Simulation summary

Crystal  Space group  System  observed  Theory  Remark  Result
Ir2BaAs2  I4/mmm  -  -  DFT-PBEsol  without LO-TO splitting  highest zone-center phonon frequency 262 cm-1
NbCaSbO6  Cm  -  -  optPBE-vdW  -  bulk modulus 91 GPa
MoW3N8  P-6m2  -  -  DFT-PBEsol  -  mean electron effective mass 0.71 m_e
Sn3Si6C  Imm2  biaxially strained by +1% in the (001) plane  -  DFT-PBEsol  -  density of states within about 0.2 eV of the Fermi level 0.135 states/eV per atom; energy relative to the unstrained cell 1.800 meV/atom; mean in-plane stress, positive in tension 1.298 GPa
InTlKBr3  Imm2  -  -  rev-vdW-DF2  doubtful: it includes the strain energy of another functional's geometry  energy of mixing from KTl2Br3 and KIn2Br3 in the Immm structure 0.041 meV/atom
WTa2SiC4  P3m1  biaxially strained by -1.6% in the (0001) plane  -  DFT (LDA)  -  volume 12.3 Å³/atom
TaVWSi6  Fmm2  -  -  DFT-PBEsol  -  density of states within about 0.2 eV of the Fermi level 0.304 states/eV per atom; shear modulus (Hill average) 163.0 GPa; Young's modulus (Hill average) 385.4 GPa; Poisson's ratio (Hill average) 0.182; longitudinal speed of sound in a polycrystal 7.238 km/s; transverse speed of sound in a polycrystal 4.513 km/s
In2Pt6N  Fm-3m  -  -  HISS  -  volume 15.3 Å³/atom
MoAu3Zn2  P4/mmm  on the lattice of MoRh3Zn2  -  DFT (r2SCAN)  -  mean distance to the nearest neighbour 2.603 Å; mean distance from the Au site to its 12 nearest neighbours 2.703 Å
Sn2Ge4Si3C3  Cm  -  -  hybrid DFT (HSE06)  -  density of states within about 0.4 eV of the Fermi level 0.081 states/eV per atom; energy of mixing from Ge2SiC and Sn2SiC in the P3m1 structure 11.56 meV/atom
Ca2LiPSe  P4/mmm  biaxially strained by -1.5% in the (001) plane  -  LAK  -  volume 25.8 Å³/atom
MoP  Cmcm  on the lattice of CrP  unstrained MoP (P-6m2): highest zone-centre phonon 409 cm⁻¹ (single crystal, Raman at room temperature)  DFT-PBEsol  without LO-TO splitting  highest zone-center phonon frequency 608 cm-1
1T-HfSe2  -  uniaxially strained by +1.6% along [1-100], zero transverse strain  -  HSE06+D3  without LO-TO splitting  highest zone-center phonon frequency 224 cm-1
TiGeO4  I-4m2  biaxially strained by -2% in the (001) plane  -  Hartree-Fock  -  calculated smallest direct gap 13.96 eV
VTiTaN3  P-6  -  -  BEEF-vdW  -  formation energy -1.09 eV/atom
RbIn2TlSe4  P-6m2  -  -  DFT-PBEsol  doubtful  mean electronic relative permittivity 9.480; long-wavelength refractive index (mean over directions) 3.079
Sc4HgAs4Se  R3m  uniaxially strained by +3% along [11-20], zero transverse strain  -  revPBE0+SOC  -  calculated band gap 2.74 eV
Ba3Sr5Si16  Pm  -  -  PET-OMAD-S (machine-learned potential)  -  transverse speed of sound in a polycrystal 2.342 km/s; elastic Debye temperature 262.1 K
CsBrF2  Pnnm  biaxially strained by +0.5% in the (010) plane  -  DFT (r2SCAN)  -  lowest optical phonon at the zone centre (negative if imaginary) 25.62 cm⁻¹; mean electronic relative permittivity 2.266; long-wavelength refractive index (mean over directions) 1.505
Ga3AlNAs3  Pm  +1% biaxial strain in the (001) plane, other dimensions held  -  DFT (r2SCAN)  -  lowest optical phonon at the zone centre (negative if imaginary) 60.69 cm⁻¹
NiCs2F5  P4/mmm  -2.4% axial strain in the [001] direction  -  hybrid DFT (HSE06)  -  calculated band gap 3.62 eV
Mo2HfSiC4  P3m1  cell parameters taken from TiMo2SiC4  -  r²SCAN+SOC  -  density of states within about 0.2 eV of the Fermi level 0.195 states/eV per atom
SeO2  Fdd2  -  -  DFT-PBEsol  without LO-TO splitting  highest zone-center phonon frequency 805 cm-1
VTlK2Se4  I-42m  -2% axial strain in the [001] direction  -  DFT (r2SCAN)  without LO-TO splitting  highest zone-center phonon frequency 376 cm-1
PdMo2Hf3  P4/mmm  -  -  PET-MAD-S 1.6 (machine-learned potential)  -  elastic constant C44 50.40 GPa; Poisson's ratio (Hill average) 0.351; longitudinal speed of sound in a polycrystal 4.007 km/s; transverse speed of sound in a polycrystal 1.919 km/s; elastic Debye temperature 244.6 K
Ca4S3Se  P4/mmm  pressure: 1.5 GPa  -  DFT (LDA)  -  calculated band gap 1.91 eV
W2Se3Te  P3m1  biaxially strained by -3% in the (0001) plane  -  DFT (LDA)  -  energy relative to the unstrained cell 28.26 meV/atom; mean in-plane stress, positive in tension -7.602 GPa
Mo5Ti3  P4mm  -  -  DFT (r2SCAN)  -  phonon-limited resistivity at 300 K 38.7 μΩ cm
RaZrO3  Pm-3m  -  -  DFT-PBEsol  -  calculated smallest direct gap 3.277 eV
Ti2Se  P63/mmc  -  -  hybrid DFT (HSE06)  -  density of states within about 0.2 eV of the Fermi level 0.431 states/eV per atom
Al8LaMg3  P3m1  -  -  DFT (r2SCAN)  -  resistivity from phonons at 300 K (in the basal plane) 18.13 μΩ cm; resistivity from phonons at 300 K (along c) 38.65 μΩ cm; electron-phonon coupling constant λ 0.350; electrons' mean free path at 300 K 9.329 nm
Al3Pt2  I4/mmm  cell parameters taken from Co2Al3  -  hybrid DFT (HSE06)  -  density of states within about 0.2 eV of the Fermi level 0.168 states/eV per atom